First-principles data

DFT-PBEsol predicts that LaLuO3 (P3m1) (at 3 GPa) has an average volume per atom of 14.0 Å^3/atom.
DFT (LDA) gives LaPtGe2Sn (I4mm) an average volume per atom of 21.1 Å^3/atom.
DFT-HSE06 gives BaPtZn2 (R-3m) an average volume per atom of 24.4 Å^3/atom.
rev-vdW-DF2 predicts that BaRh2Cu (R-3m) has an average volume per atom of 22.6 Å^3/atom.
DFT-PBEsol predicts that CsCdP (P63/mmc) has an average volume per atom of 31.5 Å^3/atom.
r²SCAN+rVV10 gives 3R-tantalum diselenide an average volume per atom of 22.2 Å^3/atom. When TaSe2 (P63/mmc) is measured, the volume is 21.75 Å³/atom (diffraction).
r²SCAN+D3(BJ)+SOC gives TaNbGe (Fmmm) (under uniaxial strain of -1% in the [001] direction) an average volume per atom of 16.6 Å^3/atom.
HSE06+D3 gives AsAt3 (R-3) (at 6 GPa) an average volume per atom of 32.1 Å^3/atom.
vdW-DF3-opt2 predicts that Sn3MgO4 (Amm2) has an average volume per atom of 17.8 Å^3/atom.
PET-OMat-S (machine-learned potential) predicts that MgS2 (R-3m) has an average volume per atom of 20.9 Å^3/atom.
DFT-PBEsol predicts that Sr2FeTaO6 (Fm-3m) (remark: not the ground state) has an average volume per atom of 12.4 Å^3/atom. Experimentally, Sr2FeTaO6 (P21/c) has a volume of 12.57 Å³/atom (diffraction).
MEAM (force field) predicts that fct iron platinum (under uniaxial strain of +1% in the [100] direction) has an average volume per atom of 13.4 Å^3/atom. Measurements on unstrained FePt (P4/mmm) find a volume of 13.80 Å³/atom (diffraction).